1. cubic Ba₂MgMoO₆ (space group Fm3̄m, cubic): r2SCAN meta-GGA calculated smallest direct gap 2.570 eV; vs measured: band gap = 2.7 eV (powder, diffuse reflectance)